Na2CdZnBr4 (sodium cadmium zinc bromide) [I-42m] by r2SCAN → volume 35.0 Å³/atom
BaBiSnF7 (barium bismuth tin fluoride) [P21] by r2SCAN → volume 16.6 Å³/atom
intermetallic HfV2Co [P21/m] by r2SCAN → volume 14.5 Å³/atom
MoP2S2 [P63/mmc] by r2SCAN+rVV10 → volume 19.2 Å³/atom
Mg2WO5 (magnesium tungsten oxide) [P-1], NSP calculation by r2SCAN+U → volume 10.9 Å³/atom
CsSeO2F [Pnma] by r2SCAN → volume 20.4 Å³/atom
β-tin germanium by r2SCAN → volume 18.7 Å³/atom [measured: Ge (Fd-3m): volume = 22.64 Å³/atom (298 K, diffraction)]
intermetallic V3PdAu2 [C2/m] by r2SCAN → volume 15.4 Å³/atom